Simulation summary

ordered GaTe0.5S0.5 (#164), +0.8% uniaxial deformation along [1-100] / HSE06+D3 / V/N 26.5 A^3/atom
MnPd2 (#63) / r²SCAN (remark: not the ground state) / V/N 15.1 A^3/atom
Al2As7Ga3In2 (#160) / PET-OMat-S (machine-learned potential) / V/N 25.4 A^3/atom
anti-CdI2-type CTa2 / HSE / V/N 13.7 A^3/atom; vs expt.: volume 13.77 Å³/atom (293 K, diffraction)
GeNi2SiZr (#107) / r²SCAN / V/N 14.1 A^3/atom
C5CrSn4 (#156) / PET-OMat-S (machine-learned potential) / V/N 15.4 A^3/atom
Ta3Ir2PdGaAlIn (Pm) / PET-OMat-S (machine-learned potential) / V/N 16.5 A^3/atom
FeRh2Ga3 (P4/mmm) / PET-OMat-S (machine-learned potential) / V/N 13.3 A^3/atom
Hf4NiSb (#124) / r²SCAN / V/N 20.1 A^3/atom
GaHfSb2Zr5 (#38), ε_biax = -1% in the (001) plane / HSE / V/N 21.4 A^3/atom
Pb2SnTe4Zn (#123) / r²SCAN / V/N 31.8 A^3/atom
FeNi4Pt4Ru (#99), ε_biax = +0.75% in the (110) plane / HSE (remark: doubtful) / V/N 13.4 A^3/atom
AgAlHfNi (#216) / SevenNet-0 (machine-learned potential) / V/N 16.3 A^3/atom
Cs2MnBr4 (I4/mmm) / MACE-MPA-0 (machine-learned potential) (remark: not the ground state) / V/N 39.6 A^3/atom; vs expt.: Cs2MnBr4 (Pnma): volume 38.27 Å³/atom (diffraction)
L21 GaIr2Mn / r²SCAN / V/N 13.9 A^3/atom
Ni2PdZr5 (#115) / SevenNet-0 (machine-learned potential) / V/N 18.4 A^3/atom
PbPd7 (#225), under 4 GPa / r2SCAN+SOC / V/N 15.5 A^3/atom
Au2Cu5Pt7W2 (#121) / EAM (force field) / V/N 14.3 A^3/atom
La4N5Zr (#87) / r2SCAN-L / V/N 16.9 A^3/atom
CoGeW (#62) / r²SCAN / V/N 13.2 A^3/atom
CN3Nb2Zr2 (#166) / r²SCAN / V/N 11.6 A^3/atom
CaIn6Pd (#123) / PET-OMAD-S (machine-learned potential) / V/N 24.9 A^3/atom
Ba3MgO8Rh2 (#164) / GGA-PBEsol / V/N 15.0 A^3/atom
cubic perovskite O3SrTa, ε_biax = +1.5% in the (110) plane / r2SCAN+SOC / V/N 13.3 A^3/atom
ordered Ba0.75Ca0.25S (#123) / GGA-PBEsol / V/N 29.7 A^3/atom
corundum-type O3V2 (#167), under 3 GPa / PET-OMat-S (machine-learned potential) / V/N 10.6 A^3/atom; vs expt.: O3V2 (R-3c) at ambient pressure: volume 9.88 Å³/atom (diffraction)
W2RuPt (Pmmm) / r2SCAN-L / V/N 15.3 A^3/atom
Co2Mn2NiPdPt2 (#12) / r2SCAN+rVV10 / V/N 13.4 A^3/atom
cubic B12Sc, under 4.5 GPa / GGA-PBEsol / V/N 7.6 A^3/atom; vs expt.: B12Sc (Fm-3m) at ambient pressure: volume 7.80 Å³/atom (diffraction)
Ti10TaNb (C2/m) / r2SCAN+rVV10 / V/N 17.3 A^3/atom
LiO6OsSc2 (#14), ε_biax = +1.5% in the (001) plane / GGA-PBEsol / V/N 10.5 A^3/atom
PtS8SnTi2 (#10), ε_biax = +1% in the (001) plane / rev-vdW-DF2 / V/N 20.1 A^3/atom